SO2 (Aea2), at 3 GPa by HSE06+D3 -> calculated minimum direct band gap 4.915 eV, hole eff. mass (directional harmonic avg.) 1.546 m₀
monoclinic MnO (manganese(II) oxide) (No. 8) by r2SCAN -> average volume per atom 13 Å^3/atom [experiment: MnO (Fm-3m): volume = 10.96 Å³/atom (diffraction)]
LuTaO4 (Cmc21) by TASK -> average electron effective mass 1.53 m₀
Kr (P63/mmc), -1% uniaxial strain along [1-100] by rVV10 -> lowest optical-branch frequency at the BZ center (negative for an imaginary mode) 24.17 1/cm
orthorhombic LaScAl₂O₆ (lanthanum scandium aluminum oxide) (No. 44) by PBEsol -> average volume per atom 10 Å^3/atom
cubic intermetallic WMnFeGa (No. 216) by r2SCAN -> lattice parameter a 5.825 Å, calculated density 12.24 g/cm³, average nearest-neighbor distance ⟨dNN⟩ 2.522 Å
AgInGeS4 (I-4) by r2SCAN -> average volume per atom 25 Å^3/atom
tetragonal intermetallic ZrHf₄Co (No. 123), -2.4% [001] uniaxial strain by PBEsol -> calculated band-gap energy 0.0 eV